With DFT (PBE), we obtain for a (11-20) surface slab of cadmium sulphide (CdS) (thickness ≈ 8 Å) a length of lattice vector a of 6.840 Å, a lattice constant b of 7.281 Å, a nearest-neighbor distance averaged over all atoms of 2.506 Å and a distance between the outermost atomic planes of 6.609 Å. With HSE06@PBE, we obtain for a (110)-oriented surface of AgLiTe in F-43m, cubic (thickness t = 11.5 Å) an E_vac − E_VBM of 4.82 eV. With DFT (r2SCAN), we obtain for the (001) surface of Rb2CaH4 in I4/mmm (21.9 Å film) (remark: doubtful: it includes the strain energy of another functional's geometry) an E_surf of 0.14 J/m². With DFT-LDA, we obtain for a sheet of SnBiSbS4 in R3m (1 layer) an E_f of -0.41 eV atom⁻¹. Calculations on CrTiSi2 in Imm2, orthorhombic with MACE-MPA-0 (machine-learned potential) yield an E_f of -0.30 eV atom⁻¹. Measurements on CuInSe2 (chalcopyrite, I-42d) find an electron affinity of 4.58 eV (300 K). Calculations on the (110) surface of chalcopyrite CuInSe2 in I-42d (8.3 Å film) with DFT (PBE) yield an electron affinity (EA) of 4.42 eV. With DFT (PBEsol), we obtain for LaAu in Cmcm a cell volume per atom of 26.6 Å³/atom. With DFT (r2SCAN), we obtain for CuRuWTi in P4mm, tetragonal a DOS near EF (about ±0.2 eV) of 0.613 states/eV per atom and an average Fermi velocity of 3.558 10⁵ m/s. With TPSS, we obtain for GaScO3 in R32, rhombohedral (remark: doubtful) a directionally averaged hole effective mass (harmonic mean) of 1.433 m_e. Calculations on the (11-20) surface of Cd4S3Te in R-3m (5.8 Å film) with DFT (PBEsol) yield an E_surf of 0.69 J/m². Calculations on the neutral hydrogen interstitial (H_i) in 1T-hafnium disulfide (cell size N_atoms = 27) with PBE+D3(BJ) (remark: doubtful) yield a total magnetic moment per cell of 0.347 μ_B and a largest single-site spin moment (m_max) of 0.024 μ_B. With MACE-MPA-0 (machine-learned potential), we obtain for hafnium titanate (HfTiO4) in C2/m, monoclinic a cell volume per atom of 13.0 Å³/atom. When bulk SiO2 (α-quartz, P3121) is measured, the band gap is 8.9 eV. With HSEsol, we obtain for a (001)-oriented surface of alpha-cristobalite silica (thickness t = 12.4 Å) a theoretical E_gap of 5.38 eV. Calculations on Mo substituting for Sb in Na3SbSeS3 in R3m (1 in 4) with MACE-MPA-0 (machine-learned potential) yield a substitution energy of -0.70 eV. With HSE06@PBE, we obtain for a (110)-oriented surface of cristobalite-like germanium diselenide in I-42d, tetragonal (thickness t = 12.2 Å) an E_vac − E_VBM of 6.69 eV. Measurements on Ni3Fe (Pm-3m) find a saturation moment per atom of 1.183 μB (magnetic induction). With DFT-LDA, we obtain for L12 Ni3Fe in Pm-3m a net spin moment of 1.19 Bohr magnetons per atom. Calculations on a (110)-oriented surface of FeMn in P4/mmm, tetragonal (thickness t = 5.1 Å) with DFT (PBE) (remark: doubtful: it includes the strain energy of another functional's geometry) yield an E_surf of 3.47 J/m². With DFT (PBEsol), we obtain for rock-salt AgBr in Fm-3m a highest Γ-point phonon frequency of the simulation cell of 134.5 cm-1. Calculations on AlInPSb in P3m1, trigonal with DFT (PBE) (remark: without LO-TO splitting) yield a maximum zone-center phonon frequency (no LO-TO splitting) of 321 cm-1. With AM05, we obtain for a (110)-oriented surface of TiHfSi4 in F222, orthorhombic (thickness t = 6.3 Å) (remark: doubtful: it includes the strain energy of another functional's geometry) an E_surf of 2.47 J/m². When bulk ZrSiO4 (I41/amd) is measured, the band gap is 7.1 eV (estimate from synchrotron-excited luminescence spectra). With PBE0@PBE, we obtain for a (110)-oriented surface of zircon-type ZrSiO4 (thickness t = 4.7 Å) a theoretical E_gap of 6.61 eV. With DFT (PBEsol), we obtain for W2MoHf3C3N3 in P31m, trigonal a cell volume per atom of 11.0 Å³/atom. Calculations on Mn2P2As3Br3 in P31m, trigonal with rev-vdW-DF2 yield a cell volume per atom of 22.5 Å³/atom. Calculations on a (11-20)-oriented surface of RhTi in P-6m2, hexagonal (thickness t = 5.7 Å) with DFT (PBE) yield a work function Φ of 3.94 eV.